DFT results

(110)-oriented TaMoCo2 surface (space group Pmmm, #47), 6.5 Å film by DFT-PBEsol -> work function 4.90 eV
(100)-oriented NbGeSb surface (space group P4/nmm, #129), 5.5 Å film by DFT-PBE -> work function 4.36 eV
(100)-oriented SrAl4 surface (space group I4/mmm, #139), 11.0 Å film by r2SCAN+D4 -> work function 3.69 eV [experimental value: SrAl4 (body-centred tetragonal, I4/mmm): work function = 3.05 eV (film, (001) face, UPS secondary electron cutoff)]
LiSbTe2 (space group P-421m), (100) surface, 3.7 Å film by DFT-PBEsol -> work function 4.96 eV
(100)-oriented WGeSn surface (space group C2/m, #12), 8.6 Å film by DFT-PBEsol -> work function 4.47 eV
Sb, film, in (10-11) orientation,, about 11 Å thick by RPBE (remark: doubtful: a label or description may not fit the structure that was computed) -> work function 4.19 eV
(101)-oriented Th2Al surface (space group I4/mcm, #140), 13.5 Å film by DFT-r2SCAN -> work function 3.14 eV
(010)-oriented TiNbMo2 surface (space group Imm2, #44), 8.9 Å film by DFT-PBEsol -> work function 4.16 eV